DFT results

Within r²SCAN+rVV10, PbSc2ZrO6 [P4/mmm] is found to have a calculated smallest valence-to-conduction band gap at the same k-point of 1.423 eV.
Within HSE06@PBE, ilmenite LN is found to have a calculated band gap Eg of 5.9 eV. Measurements on LiNbO3 (R3c) find an optical gap of 3.81 eV (optical absorption).
Within DFT-LDA, NaAuSe [P4/nmm] is found to have a mean atomic volume of 22 Å³ per atom.
Within DFT-LDA, a sheet of InGaSSe (under an in-plane biaxial strain of -1.5%) is found to have a calculated band gap Eg of 1.3 eV.
Within SevenNet-l3i5 (machine-learned potential), erbium orthoniobate [I-4m2] is found to have a ΔEf of -3.0 eV per atom.
Within GGA-PBEsol, YHfCo11 [Imm2] (sheared by +1.12% between the [001] and [010] axes) is found to have a magnetic moment of 1.1 μ_B/atom.
Within GGA-PBE, SrHfO3 [Cmcm] (-1% uniaxial strain along [100]) is found to have a mean atomic volume of 14 Å³ per atom.
L12 FePd3 was studied in GGA-PBEsol, where its mean atomic volume equals 14 Å³ per atom.
Nb5MoN6 [P-6m2] ((0001) biaxial strain, ε = +0.8%) was studied in GGA-PBEsol, where its strain component in the direction normal to (0001) equals -0.312 %.
In2Al2NAs3 [Pm] (-2.4% uniaxial strain along [100]) was studied in WC, where its average DOS within approximately ±0.2 eV of the Fermi level equals 0.083 states/eV per atom, its energy relative to the unstrained structure equals 2.052 meV atom⁻¹ and its uniaxial stress (+ tensile, − compressive) equals -1.216 GPa.
Within PET-OMat-S (machine-learned potential), HfZr2NbO8 [P-4m2] is found to have an elastic modulus C44 of 12.22 GPa.
LiLaZrTiO6 [P2/m] was studied in PBE+U, where its minimum optical phonon frequency ω_min at the Γ point (imaginary modes negative) equals -234.3 1/cm.
Within CHGNet 0.3.0+D3(BJ) (machine-learned potential), Ga3P2As [P3m1] ((0001) biaxial strain, ε = +1.6%) is found to have a mean atomic volume of 21 Å³ per atom.
Within GGA-PBEsol, SnPbGe2 [Pmm2] (-1.6% biaxial strain in the (100) plane) is found to have a first-shell Pb bond distance (max.) of 2.845 Å and a strain component in the direction normal to (100) of 1.662 %.
GeC5Si2 [Cm] was studied in r2SCAN meta-GGA, where its unit-cell parameter a equals 9.864 Å, its lattice parameter b equals 2.990 Å, its c-axis lattice parameter equals 5.222 Å, its ρ equals 4.128 g/cc, its average nearest-neighbor distance equals 1.745 Å and its β angle of the conventional unit cell equals 99.39 °.
AlGa4BN6 [P3m1] was studied in GGA-PBEsol, where its calculated band gap Eg equals 2.5 eV.
La2TiRuO6 [P4/mmm] (P = 4 GPa) was studied in GGA-PBEsol, where its mean atomic volume equals 12 Å³ per atom.
TiZrC2 [P63mc] was studied in DFT-LDA, where its mean atomic volume equals 14 Å³ per atom.
Within GGA-PBE, GaHfAs2F [P-6m2] is found to have an average DOS within approximately ±0.2 eV of the Fermi level of 0.124 states/eV per atom.
Within GGA-PBE, CdZnAl4O8 [F-43m] is found to have a ΔEf of -2.5 eV per atom.
Within DFT-LDA, TiMoCN [P3m1] ([0001] axis strained uniaxially by -0.5%) is found to have an average DOS within approximately ±0.2 eV of the Fermi level of 0.879 states/eV per atom and a mean carrier speed at the Fermi energy of 2.606 10⁵ m/s.
GdLiAl3 [I4mm] was studied in GGA-PBEsol, where its ρ equals 4.300 g/cc, its average nearest-neighbor distance equals 2.606 Å, its unit-cell parameter a equals 4.114 Å, its c-axis lattice parameter equals 11.19 Å and its mean distance d_avg of the 5 nearest atoms from the Li site equals 2.517 Å.
KAg4In6 [P-6m2] was studied in PET-OMAD-S (machine-learned potential), where its ΔEf equals -0.1 eV per atom.
SnWO5 [Pm] ((010) biaxial strain, ε = +0.75%) was studied in GGA-PBE, where its energy relative to the unstrained structure equals 1.157 meV atom⁻¹ and its mean in-plane stress σ∥ (positive = tensile) equals 2.059 GPa.
MnNiP [P-62m] ((0001) biaxial strain, ε = -1.5%) was studied in DFT-LDA, where its strain component in the direction normal to (0001) equals 1.636 %.
Within PBE+D3(BJ), Hf2SSe3 [P3m1] is found to have a calculated band gap Eg of 0.2 eV. When Hf2SSe3 (alloy, P-3m1) is measured, the band gap is 1.35 eV (300 K, optical absorption edge).
CuAu-ordered copper indium selenide was studied in HSE06 hybrid DFT (remark: doubtful: the pseudopotential, basis or grid may have caused an error), where its calculated band gap Eg equals 0.0 eV. As measured, CuInSe2 (chalcopyrite, I-42d) has a band gap of 1.01 eV (300 K).
Within GGA-PBE, Si2CGe [Pmn21] (-2.25% biaxial strain in the (001) plane, other dimensions held) is found to have an average DOS within approximately ±0.2 eV of the Fermi level of 0.129 states/eV per atom and a mean in-plane stress σ∥ (positive = tensile) of -6.532 GPa.
Zn2GaAl3O8 [R-3m] was studied in MACE-MPA-0 (machine-learned potential) (remark: without LO-TO splitting), where its top zone-centre optical mode equals 699 1/cm.
Pb6SnS7 [R-3] was studied in GGA-PBEsol, where its mean atomic volume equals 25 Å³ per atom.
Within DFT-LDA, Ca6SnGeO2 [P4/mmm] ((001) biaxial strain, ε = +1.2%) is found to have an energy relative to the unstrained structure of 2.718 meV atom⁻¹ and a mean in-plane stress σ∥ (positive = tensile) of 1.716 GPa.
Within GGA-PBEsol, Mg2Pb [Fm-3m] is found to have an aggregate compressional wave velocity VP of 3.595 km s⁻¹, a polycrystalline shear wave velocity of 2.059 km s⁻¹ and a Debye temperature (elastic) of 228.2 K. In experiments on it, the Debye temperature is 275 K (from elastic constants, from measured elastic constants).